{"compound": "wurtzite ZnO", "space_group": "P63mc", "system": "(10-10) surface, 11.2 Å film", "method": "DFT-PBEsol", "IP [eV]": 5.87, "measured": "ionisation energy 7.82 eV ((10-10) face)"}
{"compound": "Hf₂SrBaO₆", "space_group": "Cmmm", "method": "DFT-PBE", "Hill shear modulus [GPa]": 97.43, "Young's modulus E in the Hill approximation [GPa]": 241.4, "highest zone-center phonon frequency of the computed cell [cm^-1]": 774.6, "Voigt-Reuss-Hill Poisson ratio ν_VRH": 0.239, "longitudinal sound velocity vl (polycrystalline) [km s⁻¹]": 6.029, "transverse elastic wave velocity in the polycrystal [km s⁻¹]": 3.531}
{"compound": "SnP", "space_group": "I4mm", "system": "(110) surface, 10.8 Å film", "method": "DFT (LDA)", "theoretical band gap [eV]": 0.00}
{"compound": "CaCu5-type LaNi5", "space_group": "P6/mmm", "method": "DFT-PBEsol", "average DOS within approximately ±0.4 eV of the Fermi level [states/eV per atom]": 1.078, "spin polarisation near the Fermi level [%]": -27.70, "largest atomic spin magnetic moment [μ_B]": 0.332}
{"compound": "BiSnSbTe₄", "space_group": "R3m", "method": "rev-vdW-DF2", "theoretical minimum direct band gap [eV]": 0.234}
{"compound": "Nb₂Hf(112̄0)", "space_group": "P3̄m1", "system": "7.1 Å thick film", "method": "DFT-PBEsol", "electron work function [eV]": 4.61}
{"compound": "ordered HgSe₀.₇₅S₀.₂₅", "space_group": "P4̄3m", "method": "DFT (LDA)", "mixing energy relative to HgSe and HgS in the F4̄3m structure [meV per atom]": 3.535}
{"compound": "As₂Te₃", "space_group": "C2/m", "system": "sulfur on the tellurium site (site 2 of 3), 1 out of 18", "method": "PBE+D3(BJ)", "remark": "doubtful: the k-points may have missed a band edge, or a crossing of bands", "theoretical largest gap near EF [eV]": 0.393, "theoretical occupied-unoccupied gap [eV]": 0.393, "measured": "undoped As2Te3 (C2/m): band gap 1.0 eV (298 K)"}